compound; symmetry; case; theory; result; measured
MnMo2O4; P2; -; DFT (r2SCAN); "ρ_calc 6.49 g/cm^3; ΔE vs. competing phases 120 meV atom⁻¹; cohesive energy Ec 5.52 eV atom⁻¹"; -
Cd3NaRbO4; Cm, #8; -; hybrid DFT (HSE06); calculated direct band gap 1.78 eV; -
Al2Ba3P4; C2/c, #15; -; hybrid DFT (HSE06); calculated band gap 1.79 eV; -
In2Au; R-3m, #166; -; DFT (r2SCAN); volume 25.0 A^3/atom; In2Au (Fm-3m): volume 22.91 Å³/atom (diffraction)
VBaCs2I6; P2_1/c, #14; -; DFT-PBE; heat of formation -1.28 eV atom⁻¹; -
Cu3K8O8; C2/m, #12; -; DFT (r2SCAN); "largest atomic magnetic moment 0.54 μ_B; saturation magnetization 0.00 T; min(E_non-FM) − EFM -1 meV per magnetic atom"; -
Ta4B2O13; P-1, #2; -; DFT-PBE; calculated direct band gap 3.23 eV; -
Ni2LiSi; Fm-3m, #225; -; DFT (LDA); heat of formation -0.59 eV atom⁻¹; -
Zr4CaS8; F-43m, #216; -; DFT-PBE; heat of formation -1.63 eV atom⁻¹; -
Pt3ScB2; P6/mmm, #191; no spin; DFT (r2SCAN); heat of formation -0.52 eV atom⁻¹; -
Fe2ThB2; I4/mmm, #139; -; DFT (r2SCAN); "largest atomic magnetic moment 1.58 μ_B; saturation magnetization 0.00 T; modulus of the electron spin polarization P(EF) 0.0 %; min(E_non-FM) − EFM -17 meV per magnetic atom"; -
MgCeF6; P2_1/c, #14; -; r2SCAN+U; volume 16.4 A^3/atom; -
Ta2HfB6; P6/mmm, #191; -; DFT-PBE; heat of formation -0.78 eV atom⁻¹; -
Li3Al2H12B; Pnma, #62; -; DD-RSH-CAM; calculated band gap 9.13 eV; -
Co4YB4; P4_2/nmc, #137; -; DFT-PBEsol; "ρ_calc 7.21 g/cm^3; total density of states (TDOS) at EF 0.65 per eV per atom"; -
Ti6K2O12Se; C2/m, #12; -; r2SCAN+rVV10; bulk modulus B 54 GPa; -
Al3Ir5Ni3Si5; P1, #1; -; DFT (r2SCAN); net magnetization 0.00 μ_B/atom; -
Na2NiTiO4; P2/m; -; r2SCAN+U; "ρ_calc 4.30 g/cm^3; ΔE vs. competing phases 12 meV atom⁻¹"; Na2NiTiO4 (NaFeO2 type, R-3m): density 4.29 g/cm³ (X-ray density)
Os2RaO6; Cmcm, #63; -; DFT (r2SCAN); volume 14.1 A^3/atom; -
FeMnNaO4; Pc, #7; transition: Curie; r2SCAN+U fit to orders; "mean-field Curie temperature from energy mapping 141 K; Curie–Weiss temperature ΘCW from exchange parameters fitted to magnetic orderings -91 K; magnon bandwidth from energy mapping 35 meV"; -
LaAcCl6; P-6; -; r2SCAN+rVV10; heat of formation -2.91 eV atom⁻¹; -
orthorhombic monopotassium arsenate; -; -; hybrid DFT (HSE06); "calculated direct band gap 6.06 eV; ρ_calc 2.77 g/cm^3; ΔE vs. competing phases -30 meV atom⁻¹"; KH2AsO4 (I-42d): density 2.87 g/cm³ (single crystal)
Na4Cr3O6; R-3m; -; DFT (r2SCAN); calculated band gap 0.00 eV; -
MnRbP; P4/nmm, #129; transition: Néel; r2SCAN+rVV10 fit to orders, mean field; mean-field Néel temperature T_N from energy mapping 1394 K; -